Calculated properties

ordered Al0.75In0.25N [I4/mmm], +2.4% uniaxial strain along [001]
functional: HSE06@PBE
calculated band gap: 3.19 eV

Ti4ZnGeC2 [P-6m2], -1% biaxial strain in the (10-10) plane
functional: DFT-PBE
density of states within about 0.2 eV of the Fermi level: 0.496 states/eV per atom
energy relative to the unstrained cell: 2.774 meV/atom
mean in-plane stress, positive in tension: -3.008 GPa

Cu2AuAgLa4Se8 [P2], -3% uniaxial strain along [010]
functional: DFT-PBEsol
lattice constant a: 7.610 Å
lattice constant b: 6.242 Å
lattice constant c: 7.819 Å
density: 7.240 g/cm³
mean distance to the nearest neighbour: 2.589 Å
shortest distance from Cu to its first shell of neighbours: 2.387 Å

ordered Sc0.8Al0.2N [Immm], +4.5% biaxial strain in the (001) plane, other dimensions held
functional: HSE03
calculated smallest direct gap: 1.749 eV

Sr3PCl3 [Pm-3m], on the lattice of Ca3PCl3
functional: DFT-PBEsol
mean distance to the nearest neighbour: 2.813 Å
mean distance from the Sr site to its 6 nearest neighbours: 2.813 Å

chromium monoxide [P4_2/mmc], -1.6% biaxial strain in the (001) plane
functional: DFT-r2SCAN
largest spin moment on one atom: 3.375 μB
energy relative to the unstrained cell: 3.612 meV/atom
mean in-plane stress, positive in tension: -2.886 GPa

FeCr10Sb6 [P-31m]
functional: DFT-PBE
largest spin moment on one atom: 3.150 μB

ordered Ga1.5Al0.5O3 [R3]
functional: DFT-r2SCAN
electron effective mass: 0.30 electron masses

InSc2Y3N6 [P2/m]
functional: DFT-r2SCAN
remark: doubtful: it includes the strain energy of another functional's geometry
formation energy: -1.65 eV per atom

Ba2SrPBi [P4/mmm]
functional: MACE-MPA-0 (machine-learned potential)
bulk modulus: 30 GPa

rhombohedral aluminum trifluoride, +3% biaxial strain in the (0001) plane
functional: PET-OMat-S (machine-learned potential)
remark: doubtful
volume: 12.2 Å³ per atom
measured: unstrained AlF3 (R-3c): volume 10.90 Å³/atom (diffraction)

Al2GaAs3 [P3m1], +1.2% biaxial strain in the (0001) plane
functional: DFT-PBEsol
remark: without LO-TO splitting
highest zone-center phonon: 365 cm⁻¹

gallium monosulfide, two-dimensional (2D) nanosheet, +1.2% biaxial strain in its plane
functional: r²SCAN+D4
ionization energy: 6.35 eV

Fe3Mn [Pm-3m]
functional: DFT-r2SCAN
density: 7.217 g/cm³
mean distance to the nearest neighbour: 2.625 Å
lattice constant a: 3.713 Å
mean distance from the Fe site to its 12 nearest neighbours: 2.625 Å

YNi4Al [P-6m2], -1% biaxial strain in the (10-10) plane
functional: SevenNet-0 (machine-learned potential)
volume: 14.1 Å³ per atom

Ni2PtMn [Pmmm]
functional: WC
magnetic moment: 1.18 μB per atom